{"formula": "Li₂AlGaTe₂Se₂", "sg": "P1, No. 1", "xc": "PET-OMat-S (machine-learned potential)", "mean atomic volume [Å^3/atom]": 27.1}
{"formula": "Hf₄Zr₂CO₂", "sg": "C2/m, No. 12", "xc": "vdW-DF3-opt1", "mean atomic volume [Å^3/atom]": 15.5}
{"formula": "β-TaNO", "sg": "P2₁/c, No. 14", "measured": "volume = 10.76 Å³/atom (diffraction)", "xc": "PET-OMat-S (machine-learned potential)", "mean atomic volume [Å^3/atom]": 10.9}
{"formula": "lithium iron tin oxide LiFeSn₂O₆", "sg": "C2/c, No. 15", "xc": "DFT (PBEsol)", "remark": "not the ground state", "mean atomic volume [Å^3/atom]": 12.1}
{"formula": "Ce-Y-Cd compound CeY₂Cd₉", "sg": "Immm, No. 71", "xc": "DFT (PBEsol)", "mean atomic volume [Å^3/atom]": 22.1}
{"formula": "FeCo10Ni", "sg": "Pmm2", "xc": "MEAM (force field)", "mean atomic volume [Å^3/atom]": 11.1}
{"formula": "Sr4Ca4Si3Ge", "sg": "I4mm", "xc": "DFT (PBEsol)", "mean atomic volume [Å^3/atom]": 30.3}
{"formula": "Ce-Ni-Zn compound CeNiZn", "sg": "P6̄2m, No. 189", "xc": "DFT (PBEsol)", "mean atomic volume [Å^3/atom]": 17.4}
{"formula": "Fe-Pt-Au compound Fe₂PtAu", "sg": "P4/mmm, No. 123", "xc": "EAM (force field)", "mean atomic volume [Å^3/atom]": 13.5}
{"formula": "silver gallium aluminum selenide Ag₃Ga₂AlSe₆", "sg": "I4̄, No. 82", "xc": "DFT (PBEsol)", "mean atomic volume [Å^3/atom]": 24.2}
{"formula": "Sn3PtS8", "sg": "R-3m", "xc": "MACE-MPA-0+D3(BJ) (machine-learned potential)", "mean atomic volume [Å^3/atom]": 21.7}
{"formula": "Ba₂ZnSeO₆", "sg": "Fm3̄m, No. 225", "xc": "PBEsol+U", "mean atomic volume [Å^3/atom]": 12.6}
{"formula": "Mn₂CuAs₂O₈", "sg": "P1̄, No. 2", "xc": "r2SCAN meta-GGA", "mean atomic volume [Å^3/atom]": 12.6}
{"formula": "Sc-Pt-Al compound ScPt₃Al₂", "sg": "P6₃/mmc, No. 194", "xc": "DFT (PBEsol)", "mean atomic volume [Å^3/atom]": 15.7}
{"formula": "Sr2CdO3", "sg": "P-3m1", "xc": "r²SCAN+D4", "mean atomic volume [Å^3/atom]": 15.5}
{"formula": "tin ditelluride", "sg": "P3̄m1, No. 164", "xc": "PET-OMat-S (machine-learned potential)", "remark": "doubtful: it relaxed to a cell whose proportions differ from the given one's by over 8%", "mean atomic volume [Å^3/atom]": 31.7}
{"formula": "tin cadmium telluride Sn₅CdTe₆", "sg": "C2/m, No. 12", "xc": "r2SCAN meta-GGA", "mean atomic volume [Å^3/atom]": 31.6}
{"formula": "titanium iron phosphide TiFeP", "sg": "P6̄2m, No. 189", "xc": "mBEEF", "mean atomic volume [Å^3/atom]": 11.9}
{"formula": "Pb₂Sn₂SeSTe₂", "sg": "Pmm2, No. 25", "xc": "SG4", "mean atomic volume [Å^3/atom]": 28.9}
{"formula": "Au-Cu-Zn compound AuCu₂Zn", "sg": "Pmm2, No. 25", "xc": "r2SCAN meta-GGA", "mean atomic volume [Å^3/atom]": 13.5}
{"formula": "RbLiH2Br4", "sg": "I222", "xc": "DFT (PBEsol)", "mean atomic volume [Å^3/atom]": 26.6}
{"formula": "vanadium aluminum nitride V₂AlN", "sg": "P6₃/mmc, No. 194", "xc": "DFT (PBEsol)", "mean atomic volume [Å^3/atom]": 11.4}
{"formula": "Ni-Ag-Sn-Pb compound Ni₆Ag₂SnPb₁₁", "sg": "Pm, No. 6", "xc": "HSE06 hybrid DFT", "mean atomic volume [Å^3/atom]": 22.3}
{"formula": "Sc-Ir-Rh-Cu compound Sc₃IrRhCu", "sg": "C2/m, No. 12", "xc": "r2SCAN meta-GGA", "mean atomic volume [Å^3/atom]": 16.8}
{"formula": "vanadium molybdenum tin telluride VMoSn₃Te₁₀", "sg": "Cm, No. 8", "xc": "MACE-MPA-0 (machine-learned potential)", "mean atomic volume [Å^3/atom]": 30.0}
{"formula": "2H-tantalum(IV) sulfide", "measured": "volume = 19.18 Å³/atom (diffraction)", "xc": "r²SCAN+D3(BJ)", "mean atomic volume [Å^3/atom]": 19.6}
{"formula": "barium indium oxide Ba₃In₂O₆", "sg": "I4/mmm, No. 139", "measured": "volume = 17.33 Å³/atom (diffraction)", "xc": "r2SCAN meta-GGA", "mean atomic volume [Å^3/atom]": 17.4}
{"formula": "ZnGePAs", "sg": "I212121", "xc": "DFT (PBEsol)", "mean atomic volume [Å^3/atom]": 21.1}
{"formula": "Ti3TaGa2C2", "sg": "P3m1", "xc": "PET-OMat-S (machine-learned potential)", "mean atomic volume [Å^3/atom]": 14.0}
{"formula": "MnCo5Ga6", "sg": "Immm", "xc": "MACE-MPA-0 (machine-learned potential)", "mean atomic volume [Å^3/atom]": 12.2}
{"formula": "CdI2-type silicon disulfide", "sg": "P3̄m1, No. 164", "measured": "SiS2 (I-42d): volume = 21.34 Å³/atom (diffraction)", "xc": "PET-OMat-S+D3(BJ) (machine-learned potential)", "mean atomic volume [Å^3/atom]": 18.0}
{"formula": "In₃P₂As", "sg": "Pmn2₁, No. 31", "xc": "HSE06 hybrid DFT", "mean atomic volume [Å^3/atom]": 26.6}